First-principles data

formula  symmetry  case  method  remark  result  expt.
monoclinic Nb8Ni3Ru  C2/m  (001) biaxial strain, ε = -3%  HSE06 hybrid DFT  -  electronic density of states near the Fermi level (within about 0.4 eV) 0.740 states/eV per atom; strain energy per atom 24.96 meV per atom; ⟨σ∥⟩ (tension positive) -8.406 GPa  -
cubic InSnSb  F-43m  -  OFR2  -  electronic density of states near the Fermi level (within about 0.2 eV) 0.667 states/eV per atom; mean magnitude of the group velocity on the Fermi surface 9.299 10⁵ m/s  -
tetragonal Mg3Cu2In  P4/mmm  (001) biaxial strain, ε = +1.5%  DFT (PBEsol)  -  cell volume per atom 17 Å³/atom  -
NiAs-type IrSn  -  -  r2SCAN+SOC  -  cell volume per atom 19 Å³/atom  volume = 19.05 Å³/atom (diffraction)
tetragonal TiPtRhZn  I-4m2  -  mBEEF  doubtful: it includes the strain energy of another functional's geometry  formation energy -0.9 eV atom⁻¹  -
tetragonal CaTi2Pt3  P4/mmm  -  r2SCAN meta-GGA  -  electronic density of states near the Fermi level (within about 0.2 eV) 0.804 states/eV per atom  -
trigonal NaLi2InP2  P-3m1  -  DD-RSH-CAM  -  computed smallest direct gap 1.290 eV  -
orthorhombic TaPd5  Cmmm  +2.4% biaxial (010) strain at constant perpendicular cell length  rev-vdW-DF2  -  electronic density of states near the Fermi level (within about 0.2 eV) 0.544 states/eV per atom  -
hexagonal LiZnAs  P63mc  -  DFT (PBEsol)  without LO-TO splitting  highest phonon wavenumber at q = 0 (without LO–TO splitting) 314 cm-1  -
Na2Ca2SbBi  P4mm  -  HSE06 hybrid DFT  doubtful  electron band mass 0.41 m_0  -
antiperovskite Ca3NBi  Pm-3m  -  DFT (PBEsol)  without LO-TO splitting  highest phonon wavenumber at q = 0 (without LO–TO splitting) 299 cm-1  -
orthorhombic IrPt2Fe  Pmmm  -  r2SCAN meta-GGA  not the ground state  electronic density of states near the Fermi level (within about 0.2 eV) 1.049 states/eV per atom; mean magnitude of the group velocity on the Fermi surface 3.131 10⁵ m/s; spin polarization near EF 6.70 %; largest on-site spin moment 3.322 μB  -
monoclinic Cu2CdSiSe3Te  Cm  -  DFT (PBEsol)  -  cell volume per atom 23 Å³/atom  -
monoclinic Sc2InAlN4  C2/m  -  PET-MAD-S 1.6 (machine-learned potential)  -  bulk modulus B 209 GPa  -
monoclinic ordered Si0.25Ge0.75O2  C2  -  M05-2X  -  computed energy band gap 9.4 eV  -
rhombohedral Ge2MnSe4  R-3m  under 1 GPa  HSE12s  -  computed energy band gap 0.0 eV  -
rhombohedral ZnLaAg2  R-3m  -  SCAN+rVV10  -  formation energy -0.2 eV atom⁻¹  -
tetragonal KO  P42/mnm  -  mTASK  -  reflectance R at λ = 589 nm 2.605 %; refractive index n (λ = 589 nm) 1.385; imaginary refractive index (589 nm) 0.000; refractive index n (λ = 193 nm) 1.456; imaginary refractive index (193 nm) 0.000  -
orthorhombic MgScZn4  Pmmm  -  PET-OMat-S (machine-learned potential)  -  Hill shear modulus 38.62 GPa; VRH-averaged elastic modulus E 96.74 GPa; ν (Hill average) 0.253; longitudinal wave speed cL in a polycrystal 4.708 km s⁻¹; polycrystalline shear wave velocity 2.709 km s⁻¹; Debye temperature (elastic) 345.7 K  -
monoclinic Y2Ag2SeS3  Cm  -  HSE06 hybrid DFT  -  mean interatomic distance between sulfur and its 5 nearest neighbouring atoms 2.696 Å; mean interatomic distance between selenium and its 5 nearest neighbouring atoms 2.816 Å  -
tetragonal AgCd2BO4  I-42m  keeping the AgZn2BO4 lattice  r2SCAN meta-GGA  without LO-TO splitting  highest phonon wavenumber at q = 0 (without LO–TO splitting) 1051 cm-1  -
L12-ordered Cu3Ag  -  -  EAM (force field)  -  longitudinal wave speed cL in a polycrystal 3.827 km s⁻¹; polycrystalline shear wave velocity 1.481 km s⁻¹; Debye temperature (elastic) 209.7 K  -
tetragonal MgTi2Ir3  P4/mmm  -  HSE06 hybrid DFT  -  bulk modulus B 181 GPa  -
monoclinic NiPt2Au9  C2/m  (001) biaxial strain, ε = -1.5%  r2SCAN meta-GGA  -  a 4.883 Å; unit-cell parameter b 8.454 Å; lattice parameter c 9.668 Å; density 18.73 g/cm³; average nearest-neighbor distance ⟨dNN⟩ 2.798 Å; distance from nickel to the closest atom in its first coordination shell 2.786 Å  -
Mo4Pt3Ir  Cmm2  -  r2SCAN+rVV10  doubtful: it includes the strain energy of another functional's geometry  formation energy -0.4 eV atom⁻¹  -
rhombohedral Cd4ZnSTe4  R3m  (11-20) biaxial strain, ε = -0.5%  HSE06 hybrid DFT  -  lowest Γ-point phonon frequency excluding acoustic modes (imaginary reported as negative) 22.92 cm-1  -
tetragonal LaRh2B2P  I4/mmm  -  r2SCAN+D3(BJ)-ATM  -  electronic density of states near the Fermi level (within about 0.2 eV) 0.087 states/eV per atom  -
tetragonal TiRuRhAl  P4mm  -  r2SCAN meta-GGA  -  c44 106.0 GPa; ν (Hill average) 0.284; longitudinal wave speed cL in a polycrystal 6.679 km s⁻¹; polycrystalline shear wave velocity 3.670 km s⁻¹; Debye temperature (elastic) 506.1 K  -
tetragonal LuTi2Al4  I4/mmm  -  r2SCAN+SOC  -  formation energy -0.5 eV atom⁻¹  -
cubic ZrPtSi  F-43m  -  r2SCAN meta-GGA  -  density 9.169 g/cm³; average nearest-neighbor distance ⟨dNN⟩ 2.644 Å; a 6.107 Å; Si-site bond length averaged over the 4 nearest neighbours 2.644 Å  -
cubic TiTaMnPt  F-43m  -  HSE06 hybrid DFT  -  cell volume per atom 15 Å³/atom  -
MgZn5S5Se  Cm  -  PET-OMAD-S (machine-learned potential)  -  cell volume per atom 20 Å³/atom  -